{"compound": "w-AlN", "expt.": "band gap = 6.2 eV (adamantine, 300 K)", "method": "GW (G0W0@PBE)", "calculated lowest direct band-gap energy E_dir [eV]": 5.499}
{"compound": "InGa2Sb3", "space_group": "I-4m2", "system": "+2.4% biaxial strain in the (100) plane, other dimensions held", "method": "PET-OMAD-S+D3(BJ) (machine-learned potential)", "strain energy [meV/atom]": 11.96, "mean in-plane stress σ∥ (positive = tensile) [GPa]": 2.566}
{"compound": "rhombohedral InAlNSb", "space_group": "R3m, #160", "system": "+2% biaxial strain in the (0001) plane", "method": "DFT-LDA", "strain along the (0001) plane normal [%]": -1.363}
{"compound": "TlInS2-II", "system": "+6.75% shear strain between [0001] and [11-20]", "method": "MACE-MPA-0 (machine-learned potential)", "remark": "without LO-TO splitting", "highest-frequency Γ mode without LO–TO splitting [cm^-1]": 256}
{"compound": "orthorhombic NbPSe", "space_group": "Immm, #71", "system": "+2% uniaxial strain along [010]", "expt.": "NbPSe (Immm): a = 3.462, b = 4.821, c = 12.33 Å (diffraction, on the paper's own axes)", "method": "DFT (PBEsol)", "unit cell dimension a [Å]": 3.409, "cell parameter along the b axis [Å]": 4.902, "c [Å]": 12.34, "theoretical density [g/cm³]": 6.537, "mean NN distance [Å]": 2.540, "shortest P–X distance (X in the first shell) [Å]": 2.333}
{"compound": "trigonal CoZnO2", "space_group": "P3m1, #156", "system": "+1.5% biaxial strain in the (0001) plane, other dimensions held", "method": "DFT (PBE)", "remark": "not the ground state", "total magnetic moment per atom [μB per atom]": 0.8}
{"compound": "rhombohedral Bi3AlO6", "space_group": "R3, #146", "method": "r2SCAN meta-GGA", "remark": "doubtful: it includes the strain energy of another functional's geometry", "formation enthalpy [eV per atom]": -1.6}
{"compound": "tetragonal ZrSnSe4", "space_group": "P-4m2, #115", "system": "at 1 GPa", "method": "DFT (PBE)", "cell volume per atom [Å^3/atom]": 25}
{"compound": "orthorhombic TaVO4", "space_group": "Cmmm, #65", "system": "at 5 GPa", "method": "PET-OMat-S (machine-learned potential)", "cell volume per atom [Å^3/atom]": 11}
{"compound": "1T-PtSe2", "space_group": "P-3m1, #164", "method": "optB88-vdW", "remark": "doubtful: it relaxed to a cell whose proportions differ from the given one's by over 8%", "second-order elastic constant C44 [GPa]": 21.24, "νH": 0.239, "polycrystalline P-wave velocity [km s⁻¹]": 2.993, "shear sound speed (polycrystalline) [km s⁻¹]": 1.753, "Debye characteristic temperature from elastic data [K]": 206.1}
{"compound": "rhombohedral Ga3B2As5", "space_group": "R3m, #160", "method": "PET-OMat-S (machine-learned potential)", "cell volume per atom [Å^3/atom]": 20}
{"compound": "orthorhombic TaWMo2Si8", "space_group": "Cmm2, #35", "system": "at 1.5 GPa", "method": "DFT (PBEsol)", "unit cell dimension a [Å]": 4.538, "cell parameter along the b axis [Å]": 7.891, "c [Å]": 9.065, "theoretical density [g/cm³]": 7.995, "mean NN distance [Å]": 2.605, "shortest Si–X distance (X in the first shell) [Å]": 2.588}
{"compound": "monoclinic Hf2TiN3", "space_group": "C2/m, #12", "system": "C2/m order", "method": "DFT (PBE)", "formation enthalpy [eV per atom]": -1.7}
{"compound": "tetragonal Ba5Ge3H", "space_group": "I4/mcm, #140", "method": "PET-OMAD-S (machine-learned potential)", "cell volume per atom [Å^3/atom]": 32}
{"compound": "tetragonal BaSrZr2O6", "space_group": "P4/mmm, #123", "system": "+0.8% uniaxial strain along [001]", "method": "DFT (PBEsol)", "strain energy [meV/atom]": 0.781, "uniaxial stress σ (positive in tension) [GPa]": 2.319}
{"compound": "rhombohedral Gd2SeS", "space_group": "R-3m, #166", "method": "r2SCAN meta-GGA", "total magnetic moment per atom [μB per atom]": 0.0}
{"compound": "rhombohedral Cd2SbCl", "space_group": "R-3m, #166", "method": "DFT (PBE)", "theoretical density [g/cm³]": 5.711, "mean NN distance [Å]": 2.985, "unit cell dimension a [Å]": 4.344, "c [Å]": 20.39, "⟨dNN⟩ (Sb site, 6-fold coordination) [Å]": 2.937}
{"compound": "orthorhombic ZrTiO4", "space_group": "Cmmm, #65", "method": "PET-MAD-S 1.6+D3(BJ) (machine-learned potential)", "frequency of the lowest Γ-point optical mode (negative values denote imaginary frequencies) [cm^-1]": -191.2}
{"compound": "Si6GeSn5", "space_group": "Cm", "method": "PBE+D3(BJ)", "formation enthalpy [eV per atom]": 0.2}
{"compound": "monoclinic TaNb2VO10", "space_group": "Pm, #6", "system": "+2.4% uniaxial strain along [010]", "method": "r2SCAN meta-GGA", "calculated lowest direct band-gap energy E_dir [eV]": 1.845}
{"compound": "alpha′-Ag3In", "system": "+1% uniaxial strain along [001]", "method": "DFT (PBE)", "remark": "doubtful: the k-mesh, or the interpolation on it, may be too coarse", "frequency of the lowest Γ-point optical mode (negative values denote imaginary frequencies) [cm^-1]": 83.48}
{"compound": "tetragonal Ga4AlNAs4", "space_group": "I-4m2, #119", "method": "SevenNet-l3i5 (machine-learned potential)", "formation enthalpy [eV per atom]": -0.2}
{"compound": "rock-salt BaSe", "space_group": "Fm-3m", "system": "+1.2% uniaxial strain along [111]", "method": "DFT (PBEsol)", "hole effective mass (harmonic mean over directions) [m_0]": 0.458, "strain energy [meV/atom]": 0.656, "uniaxial stress σ (positive in tension) [GPa]": 0.506}
{"compound": "orthorhombic Ni3Cu3Sn2", "space_group": "Pmm2, #25", "method": "DFT (PBE)", "longest Cu bond length in the first coordination shell [Å]": 2.892}